{"formula": "InS (indium sulfide)", "case": "P atom occupying a S lattice site in a sheet, with 12.5% phosphorus", "xc": "DFT-r2SCAN", "height between the outermost atoms [Å]": 5.096, "mean distance from the doped site to its 3 nearest neighbours [Å]": 2.500, "change in area per atom [%]": 2.522}
{"formula": "intermetallic SrZrIn6", "sg": "P4/mmm, #123", "xc": "LAK", "density of states within about 0.4 eV of the Fermi level [states/eV per atom]": 0.465}
{"formula": "GeBi2Se4", "sg": "R3m", "xc": "DFT-r2SCAN", "hole mass (harmonic mean over directions) [m_e]": 0.481}
{"formula": "beta-GaS", "sg": "P63/mmc, #194", "case": "free-standing 2D crystal, 3 monolayers", "xc": "PBE+D3(BJ)", "ionization energy [eV]": 5.78, "lab value": "GaS (P63/mmc): ionisation energy = 6.5 eV (ultraviolet photoemission in ultrahigh vacuum)"}
{"formula": "2H-SnS2", "sg": "P-3m1", "case": "sheet, 3 layers", "xc": "PBE+D3", "calculated smallest direct gap [eV]": 1.714, "lab value": "bulk SnS2 (P-3m1): smallest direct gap = 2.88 eV (optical measurement)"}
{"formula": "GeSb2Te4", "case": "neutral Ge vacancy defect in a sheet, simulation box of 28 atoms", "xc": "DFT-PBEsol", "calculated widest gap near the Fermi level [eV]": 0.292, "calculated gap between filled and empty levels [eV]": 0.000}
{"formula": "MgCdZn2Se3S", "sg": "Cm, #8", "xc": "DFT-PBEsol", "density [g/cm³]": 4.677, "mean distance to the nearest neighbour [Å]": 2.425, "lattice constant a [Å]": 15.01, "lattice constant b [Å]": 4.060, "lattice constant c [Å]": 7.063, "β of the conventional cell [°]": 117.7}
{"formula": "HfPtSi (hafnium platinum silicide)", "sg": "Pnma, #62", "case": "(001) surface plane, 7.5-Å-thick slab", "xc": "vdW-DF2", "work function [eV]": 3.91}
{"formula": "hexagonal InGaO3", "sg": "P63/mmc", "case": "neutral Ga vacancy, 30-atom cell, from the pure elements", "xc": "DFT-PBEsol", "defect formation energy [eV]": 9.66}
{"formula": "InGaAl2N4 (indium gallium aluminum nitride)", "sg": "P2221, #17", "case": "neutral Al vacancy defect (site 2 of 2), simulation box of 32 atoms", "xc": "revTPSS", "net spin moment of the cell [μB]": 3, "largest spin moment on one atom [μB]": 0.488}
{"formula": "CeTe3 (cerium telluride)", "sg": "Cmcm, #63", "xc": "PBE+D3(BJ)", "remark": "doubtful", "density of states within about 0.2 eV of the Fermi level [states/eV per atom]": 1.614, "spin polarisation near the Fermi level [%]": 81.85}
{"formula": "AgCu2Sn", "sg": "Pmn21", "case": "(100) surface, 8.9 Å film", "xc": "DFT-PBEsol", "mean distance to the nearest neighbour [Å]": 2.651, "distance between the film's outermost nuclei [Å]": 6.925, "shortest distance between two atoms [Å]": 2.590}
{"formula": "Cd4ZnS2Se3", "sg": "Imm2", "case": "(100) surface, 8.3 Å film", "xc": "DFT-PBEsol", "surface energy [J/m2]": 0.37}
{"formula": "SnSi3 (tin silicide)", "sg": "Cmcm, #63", "xc": "DFT-PBE", "volume [Å³/atom]": 23.8}
{"formula": "In4TeSe2S", "sg": "P3m1, #156", "case": "neutral In vacancy defect (site 1 of 4), simulation box of 32 atoms", "xc": "PBE+D3(BJ)", "remark": "doubtful: the moment doesn't fit the electron count, so bands are partly filled on this k-mesh", "net spin moment of the cell [μB]": 0.577, "largest spin moment on one atom [μB]": 0.036}
{"formula": "TiSi2-type TiGe2(100) surface", "case": "4.9-Å-thick slab", "xc": "rev-vdW-DF2", "surface energy [J/m2]": 1.09}